Simulation summary

WC predicts that the (001) surface of Mo2PtPd6 (C2/m) (11.6 Å film) has a density of states within about 0.2 eV of the Fermi level of 1.157 states/eV per atom.
BEEF-vdW gives Mg₂YAu (Cmcm, no. 63) a density of states within about 0.2 eV of the Fermi level of 0.635 states/eV per atom.
HSE06 predicts that Cr₃Fe₃GeAs₂(101̄0) (P6̄2m, no. 189) (film thickness 20.4 Å) has a density of states within about 0.2 eV of the Fermi level of 0.184 states/eV per atom, a spin polarisation near the Fermi level of 10.33 % and a largest spin moment on one atom of 3.490 μB.
r2SCAN gives the (11-20) surface of Co2Ag2Cu (R3m) (6.6 Å film) a density of states within about 0.2 eV of the Fermi level of 0.467 states/eV per atom, a spin polarisation near the Fermi level of -33.90 % and a largest spin moment on one atom of 2.104 μB.
r2SCAN gives BaRuIrGe₂(1 0 0) (I4̄m2, no. 119) (film thickness 17.1 Å) a density of states within about 0.2 eV of the Fermi level of 0.421 states/eV per atom.
PBEsol gives RhIr₂Te₆(1 1 0) (C2/m, no. 12) (film thickness 7.9 Å) a density of states within about 0.2 eV of the Fermi level of 0.657 states/eV per atom.
HSE06 predicts that the (100) surface of Sc5Co (C2/m) (20.3 Å film) has a density of states within about 0.2 eV of the Fermi level of 0.870 states/eV per atom.
MS-B86bl gives AgInSn₂(1 1 0) (P4/mmm, no. 123) (film thickness 4.7 Å) a density of states within about 0.2 eV of the Fermi level of 0.596 states/eV per atom.
r²SCAN+rVV10 gives a sheet of TaCoTe2 (P21/c) (1 layer) a density of states within about 0.2 eV of the Fermi level of 0.427 states/eV per atom.
PBEsol predicts that ZrNb₂CrC₄(112̄0) (R3m, no. 160) (film thickness 6.3 Å) has a density of states within about 0.2 eV of the Fermi level of 0.437 states/eV per atom and a largest spin moment on one atom of 0.000 μB.
r²SCAN+SOC predicts that TiPtSi₂(1 0 0) (Pmn2₁, no. 31) (film thickness 6.0 Å) has a density of states within about 0.2 eV of the Fermi level of 0.559 states/eV per atom.
LDA gives Mg₃PdIn(1 1 0) (C2/m, no. 12) (film thickness 8.3 Å) (remark: doubtful) a density of states within about 0.2 eV of the Fermi level of 0.348 states/eV per atom.
WC gives HfFeB₄(0 1 0) (Cmmm, no. 65) (film thickness 9.0 Å) a density of states within about 0.2 eV of the Fermi level of 0.359 states/eV per atom.
r2SCAN predicts that the (010) surface of YScMn2CSi2 (Cm) (7.4 Å film) has a density of states within about 0.2 eV of the Fermi level of 0.552 states/eV per atom, a spin polarisation near the Fermi level of -8.47 % and a largest spin moment on one atom of 2.907 μB.
EV93 predicts that Pt₂Zn₄AlSi (P6̄m2, no. 187) has a density of states within about 0.2 eV of the Fermi level of 0.156 states/eV per atom.
r2SCAN gives BaMgAu₂Al₂ (P3̄m1, no. 164) a density of states within about 0.2 eV of the Fermi level of 0.388 states/eV per atom.
PBEsol gives Au₇Ag₅(0 1 0) (C2/m, no. 12) (film thickness 13.0 Å) a density of states within about 0.2 eV of the Fermi level of 0.265 states/eV per atom.
Experimentally, SrMnSb2 (orthorhombic Pnma) has an ordered moment of 3.8 μB (for Mn, neutron diffraction). LDA predicts that SrMnSb₂ (P4/nmm, no. 129) (remark: not the ground state) has a density of states within about 0.2 eV of the Fermi level of 0.724 states/eV per atom, a spin polarisation near the Fermi level of -9.57 % and a largest spin moment on one atom of 3.211 μB.
HSE06 gives a thin (110)-oriented layer of MgNbCo₂ (thickness ≈ 11 Å) a density of states within about 0.2 eV of the Fermi level of 0.412 states/eV per atom, a spin polarisation near the Fermi level of -0.38 % and a largest spin moment on one atom of 1.663 μB.
PBEsol predicts that La₂Pd₂Au₃(0 0 1) (C2/m, no. 12) (film thickness 20.1 Å) has a density of states within about 0.2 eV of the Fermi level of 0.464 states/eV per atom.
PBEsol predicts that W₆Ag (R3̄, no. 148) has a density of states within about 0.2 eV of the Fermi level of 0.582 states/eV per atom, a shear modulus (Hill average) of 112.5 GPa, a Young's modulus (Hill average) of 298.9 GPa, an elastic constant C11 of 455.6 GPa, an elastic constant C12 of 214.2 GPa and an elastic constant C13 of 192.9 GPa.
r²SCAN+SOC gives BaGeAs (P6̄m2, no. 187) a density of states within about 0.2 eV of the Fermi level of 0.408 states/eV per atom and a mean Fermi velocity of 7.023 10⁵ m/s.
OFR2 predicts that the (100) surface of Sr5CaZn6 (Cmmm) (8.0 Å film) has a density of states within about 0.2 eV of the Fermi level of 0.911 states/eV per atom.
r2SCAN predicts that InSnBi(112̄0) (P3m1, no. 156) (film thickness 5.1 Å) has a density of states within about 0.2 eV of the Fermi level of 0.201 states/eV per atom.
HSE06 gives Y₂Ta₂C₃(0 0 1) (C2/m, no. 12) (film thickness 16.3 Å) a density of states within about 0.2 eV of the Fermi level of 0.329 states/eV per atom.
HSE06 predicts that RuCo₄Ni₃(1 1 0) (Pmm2, no. 25) (film thickness 6.1 Å) has a density of states within about 0.2 eV of the Fermi level of 0.209 states/eV per atom, a spin polarisation near the Fermi level of -3.56 % and a largest spin moment on one atom of 2.244 μB.
r2SCAN gives La₂NiAu₂(0 1 0) (C2/m, no. 12) (film thickness 4.0 Å) a density of states within about 0.2 eV of the Fermi level of 0.723 states/eV per atom.
BLYP predicts that the (10-10) surface of Y3AgAl3Ge2 (P-62m) (18.1 Å film) has a density of states within about 0.2 eV of the Fermi level of 0.465 states/eV per atom.
PBEsol gives Ca₂YZn₃(1 1 0) (P4/mmm, no. 123) (film thickness 7.6 Å) (remark: doubtful) a density of states within about 0.2 eV of the Fermi level of 1.013 states/eV per atom.
PBEsol gives ScPt₂Zn₂Ga₂(0001) (R3̄m, no. 166) (film thickness 20.7 Å) a density of states within about 0.2 eV of the Fermi level of 0.454 states/eV per atom.
r2SCAN gives Ir₂Si(0 1 0) (Pnma, no. 62) (film thickness 8.0 Å) a density of states within about 0.2 eV of the Fermi level of 0.750 states/eV per atom.
LDA gives a thin (100)-oriented layer of HfCuSi₂ (thickness ≈ 7 Å, Ni substituted for the outermost Cu) a density of states within about 0.2 eV of the Fermi level of 0.526 states/eV per atom.